Crystal; Symmetry; Case; Method; V/N [Å³ per atom]; expt.
Co2SbAsS2; No. 4; +2% uniaxial strain parallel to [001]; r²SCAN+rVV10; 15.5; -
ZnSiO3; No. 38; -; DFT (PBEsol); 13.0; ZnSiO3 (C2/c): volume = 11.05 Å³/atom (diffraction)
SnIrMgLi; No. 216; -; PET-OMAD-S (machine-learned potential); 16.0; -
Bi3Mg4K2Cs2Sb; No. 107; -; r²SCANh; 36.3; -
Nb2BaO6; No. 12; -; SOGGA; 15.3; Nb2BaO6 (P21/c): volume = 13.86 Å³/atom (diffraction)
Li4NBr; No. 166; -; hybrid DFT (HSE06); 13.5; -
ZnCd2BeS4; No. 160; -; SOGGA; 20.4; -
SnZnCu2SeTe3; No. 8; (001) biaxial strain, ε = +2%; DFT (r2SCAN); 27.6; -
hexagonal La2O3; P-3m1; +1.5% uniaxial strain along [1-100]; PET-MAD-S 1.6+D3(BJ) (machine-learned potential); 16.1; unstrained La2O3 (Ia-3): volume = 18.62 Å³/atom (diffraction)
Al3InSbAs3; No. 156; (10-10) biaxial strain, ε = +1.5%; DFT (PBEsol); 26.1; -
Au3Cu5; Cmmm; +2.4% biaxial strain in the (001) plane; r²SCAN-L; 14.3; -
TaGe2; No. 70; -; hybrid DFT (HSE06); 16.1; TaGe2 (P6222): volume = 15.79 Å³/atom (diffraction)